{"formula": "orthorhombic NbPdO4", "sg": "Imm2", "xc": "r2SCAN meta-GGA", "V/N [Å³/atom]": 14.7}
{"formula": "tetragonal ordered In0.5Al0.5F2", "sg": "P4/mbm", "xc": "r²SCAN+rVV10", "V/N [Å³/atom]": 13.4}
{"formula": "cubic Ni6GeSb", "sg": "Fm-3m", "xc": "r2SCAN meta-GGA", "V/N [Å³/atom]": 11.9}
{"formula": "cubic LiI", "sg": "Fm-3m", "xc": "r2SCAN meta-GGA", "V/N [Å³/atom]": 27.3, "expt.": "volume 27.00 Å³/atom (diffraction)"}
{"formula": "orthorhombic RuAl2O5", "sg": "Cmcm", "xc": "r2SCAN meta-GGA", "V/N [Å³/atom]": 10.5}
{"formula": "orthorhombic Al2DyPBr6", "sg": "Cmcm", "xc": "r²SCAN+rVV10", "V/N [Å³/atom]": 33.8}
{"formula": "tetragonal SnGaAg3O5", "sg": "I4mm", "xc": "r²SCAN+rVV10", "V/N [Å³/atom]": 13.5}
{"formula": "trigonal Sr2Li3NaS4", "sg": "P3m1", "xc": "r²SCAN+rVV10", "V/N [Å³/atom]": 21.4}
{"formula": "CaMgNb2O6", "sg": "P42/nmc", "xc": "r2SCAN meta-GGA", "V/N [Å³/atom]": 11.6}
{"formula": "Ta3W4", "sg": "C2/m", "case": "no spin", "xc": "r2SCAN meta-GGA", "V/N [Å³/atom]": 16.6}
{"formula": "ThMn3Al2", "sg": "P6/mmm", "xc": "r2SCAN meta-GGA", "V/N [Å³/atom]": 18.3}
{"formula": "orthorhombic CoFeLu2C2", "sg": "Pmmm", "xc": "r2SCAN meta-GGA", "V/N [Å³/atom]": 14.5}
{"formula": "monoclinic As2TeS2", "sg": "P2_1/c", "xc": "r²SCAN+rVV10", "V/N [Å³/atom]": 26.1}
{"formula": "MgTi2O4", "sg": "Imm2", "xc": "r²SCAN+U", "V/N [Å³/atom]": 10.7}
{"formula": "monoclinic GeNb2O7", "sg": "P2_1/c", "xc": "r²SCAN+rVV10", "V/N [Å³/atom]": 11.0}
{"formula": "tetragonal Pd5Co3", "sg": "P4/nmm", "xc": "r2SCAN meta-GGA", "V/N [Å³/atom]": 13.6}
{"formula": "triclinic Mo3S7", "sg": "P-1", "xc": "r²SCAN+rVV10", "V/N [Å³/atom]": 19.1}
{"formula": "triclinic Ti2CuSbO6", "sg": "P1", "xc": "r²SCAN+rVV10", "V/N [Å³/atom]": 11.3}
{"formula": "vacancy-ordered double perovskite PtCs2I6", "xc": "r²SCAN+rVV10", "V/N [Å³/atom]": 40.4, "expt.": "volume 40.73 Å³/atom (diffraction)"}
{"formula": "YCu3O6", "sg": "I41/a", "xc": "r2SCAN meta-GGA", "V/N [Å³/atom]": 11.3}
{"formula": "hexagonal ZrN", "sg": "P6_3/mmc", "xc": "r2SCAN meta-GGA", "V/N [Å³/atom]": 12.3, "expt.": "ZrN (Fm-3m): volume 11.99 Å³/atom (diffraction)"}
{"formula": "FeGe4As", "sg": "P3m1", "xc": "r2SCAN meta-GGA", "V/N [Å³/atom]": 22.6}
{"formula": "Na14LaTcSi4O20", "sg": "I-4", "xc": "r2SCAN meta-GGA", "V/N [Å³/atom]": 13.0}
{"formula": "AlZr2N MAX phase", "xc": "HSE06 hybrid DFT", "V/N [Å³/atom]": 16.2}
{"formula": "GaTi3O6", "sg": "C2", "xc": "r²SCAN+U", "V/N [Å³/atom]": 10.5}
{"formula": "hexagonal Au2Co2Se5", "sg": "P6_3/mmc", "xc": "r²SCAN+rVV10", "V/N [Å³/atom]": 18.9}
{"formula": "hexagonal W3C2", "sg": "P6_3/mmc", "xc": "r2SCAN meta-GGA", "V/N [Å³/atom]": 11.7}
{"formula": "cubic Sn3Co8Ti3Hf2", "sg": "Pm-3m", "xc": "r2SCAN meta-GGA", "V/N [Å³/atom]": 14.4}
{"formula": "tetragonal NbP", "sg": "I4_1md", "xc": "r2SCAN meta-GGA", "V/N [Å³/atom]": 16.0}
{"formula": "Au4Bi2S", "sg": "I4/mmm", "xc": "r²SCAN+rVV10", "V/N [Å³/atom]": 22.7}
{"formula": "monoclinic IrLi2TeSe5", "sg": "P2_1/c", "xc": "HSE06 hybrid DFT", "V/N [Å³/atom]": 21.6}
{"formula": "cubic Cu4Rb3F12", "sg": "Im-3m", "xc": "DFT (PBEsol)", "V/N [Å³/atom]": 13.3}